{"compound": "Zn4ZrN2As2", "space_group": "P4/mmm", "method": "PBEsol", "remark": "without LO-TO splitting", "top optical phonon [cm⁻¹]": 549}
{"compound": "AlCl2", "space_group": "Pnna, no. 52", "system": "on the lattice of GaCl2", "method": "PBEsol", "remark": "without LO-TO splitting", "top optical phonon [cm⁻¹]": 500}
{"compound": "MoSSe", "space_group": "P63mc, no. 186", "system": "+2.4% biaxial strain in the (0001) plane", "method": "PBE+D3(BJ)", "remark": "without LO-TO splitting", "top optical phonon [cm⁻¹]": 428, "measured": "MoSSe (P3m1): highest zone-centre phonon = 442 cm⁻¹ (film, 1 layer, 10 K, Raman)"}
{"compound": "ordered In0.5Ga0.5S", "space_group": "P-6m2, no. 187", "system": "on the lattice of InGaSe2", "method": "PBE+D3(BJ)", "remark": "without LO-TO splitting", "top optical phonon [cm⁻¹]": 300}
{"compound": "FeIr3", "space_group": "Pm-3m, no. 221", "method": "PET-OMat-S (machine-learned potential)", "remark": "not the ground state; without LO-TO splitting", "top optical phonon [cm⁻¹]": 165}
{"compound": "BaHfO6SnTi", "space_group": "F-43m, no. 216", "method": "r2SCAN", "remark": "without LO-TO splitting", "top optical phonon [cm⁻¹]": 816}
{"compound": "AgAu3Se2", "space_group": "R-3m", "method": "PBEsol", "remark": "without LO-TO splitting", "top optical phonon [cm⁻¹]": 158}
{"compound": "HgMnSi", "space_group": "F-43m, no. 216", "system": "on the lattice of AuMnSi", "method": "r2SCAN", "remark": "without LO-TO splitting", "top optical phonon [cm⁻¹]": 252}
{"compound": "half-Heusler NbCoSb", "space_group": "F-43m", "method": "r2SCAN", "remark": "without LO-TO splitting", "top optical phonon [cm⁻¹]": 226}
{"compound": "RuCo2PdSi8", "space_group": "Pmmm", "method": "PBEsol", "remark": "without LO-TO splitting", "top optical phonon [cm⁻¹]": 395}
{"compound": "CLi", "space_group": "Immm, no. 71", "method": "PBE", "remark": "without LO-TO splitting", "top optical phonon [cm⁻¹]": 1883, "measured": "highest zone-centre phonon = 1872 cm⁻¹ (powder, Raman at room temperature)"}
{"compound": "CdSSnTe", "space_group": "P3m1, no. 156", "method": "PET-MAD-S 1.6 (machine-learned potential)", "remark": "without LO-TO splitting", "top optical phonon [cm⁻¹]": 273}
{"compound": "AgO3P", "space_group": "R3m, no. 160", "method": "PBE", "remark": "without LO-TO splitting", "top optical phonon [cm⁻¹]": 1178}
{"compound": "Ba2Hf3O9Sr", "space_group": "P4/mmm, no. 123", "method": "PBE", "remark": "without LO-TO splitting", "top optical phonon [cm⁻¹]": 752}
{"compound": "beta-N4Sn3", "method": "PBE", "remark": "without LO-TO splitting", "top optical phonon [cm⁻¹]": 729}
{"compound": "Hf3V3C4", "space_group": "P3m1", "method": "MACE-MPA-0 (machine-learned potential)", "remark": "without LO-TO splitting", "top optical phonon [cm⁻¹]": 588}